In the lab, ZnSe (F-43m) shows a volume of 22.76 Å³/atom (diffraction). We ran MS0 on zinc-blende ZnSe (F4̄3m, no. 216) and found that its volume is 22.5 Å³ per atom.

We ran r2SCAN+SOC on rhombohedral Zn₄PtAu₂ (R3̄m, no. 166) and found that its volume is 16.1 Å³ per atom.

When KLi5F6 (C2/m) is calculated with PBEsol+D3(BJ), the volume is 9.8 Å³ per atom.

We ran OFR2 on Ti2RuNiAl2 (P-6m2) and found that its volume is 14.1 Å³ per atom.

When monoclinic Al₃Ag (C2/c, no. 15) is calculated with PET-OMAD-S (machine-learned potential), the volume is 16.3 Å³ per atom.

When trigonal Sn₂SiGe₃ (P3m1, no. 156) is calculated with TPSS, the volume is 27.0 Å³ per atom.

We ran PET-OMAD-S (machine-learned potential) on monoclinic Zn₃STe₂ (Cc, no. 9) and found that its volume is 24.7 Å³ per atom.

We ran HISS on La5ScIn2N2 (I4/mmm) and found that its volume is 25.5 Å³ per atom.